Computed values

1. Co$_{3}$PtSr$_{2}$ (No. 166): SCAN+rVV10 density of states within about 0.2 eV of the Fermi level 0.690 states/eV per atom, spin polarisation near the Fermi level -57.45 %, largest spin moment on one atom 1.731 μB
2. rhombohedral barium bismuth oxide (No. 148), -1.6% [0001] uniaxial strain: r²SCAN computed band gap 0.40 eV
3. OsCaBaO₆ (P3, no. 143): HSE06 (remark: doubtful: it includes the strain energy of another functional's geometry) energy of mixing from Ca2OsO6 and Ba2OsO6 in the P-3 structure 35.12 meV/atom
4. WTiMoS6 (P3m1): r²SCAN+D3(BJ) lowest optical phonon at the zone centre (negative if imaginary) 23.98 cm⁻¹
5. Li$_{2}$NaNbSe$_{4}$ (No. 121): PBEsol hole mass (harmonic mean over directions) 0.514 m_e
6. Zr5Al (Cmmm): HSE06 bulk modulus 99 GPa
7. Cl$_{6}$In$_{2}$PbZn (No. 146): DD-RSH-CAM computed band gap 4.23 eV
8. CdHg$_{2}$MgS$_{4}$ (No. 156): r²SCAN mean electron effective mass 0.11 electron masses
9. Co$_{2}$YZn (No. 160): HSE06 density of states within about 0.2 eV of the Fermi level 0.294 states/eV per atom, spin polarisation near the Fermi level 70.30 %, largest spin moment on one atom 2.038 μB
10. rhombohedral BaTiO3 (R3m), -1.6% biaxial strain in the (11-20) plane: BEEF-vdW energy relative to the unstrained cell 5.337 meV/atom, mean in-plane stress, positive in tension -3.759 GPa
11. Se$_{3}$TaTeZr (No. 156), at 4 GPa: HSE06 computed band gap 0.00 eV
12. beta-cristobalite silicon dioxide (No. 122): r²SCANh computed smallest direct gap 7.432 eV [measured: SiO2 (P42/mnm): optical gap 8.75 eV (single crystal, 290 K, optical absorption threshold)]
13. ordered CdSe$_{0.6}$Te$_{0.4}$ (No. 160), +1.5% [0001] uniaxial strain: PBEsol energy relative to the unstrained cell 1.191 meV/atom, uniaxial stress, positive in tension 0.840 GPa
14. Nb2O5 (Pmmn): OFR2 (remark: doubtful: it includes the strain energy of another functional's geometry) formation energy -2.75 eV per atom [measured: Nb2O5 (phase not stated): formation enthalpy -1905 kJ/mol (298 K)]
15. disodium tungstate (Na$_{2}$WO$_{4}$) (No. 121): HSE12 (remark: without LO-TO splitting) highest zone-center phonon frequency 974 cm⁻¹ [measured: Na2WO4 (cubic spinel, Fd-3m): highest zone-centre phonon 930 cm⁻¹ (ceramic, Raman spectroscopy)]
16. K$_{2}$O$_{4}$PbZn (No. 10): r²SCAN lowest optical phonon at the zone centre (negative if imaginary) 85.19 cm⁻¹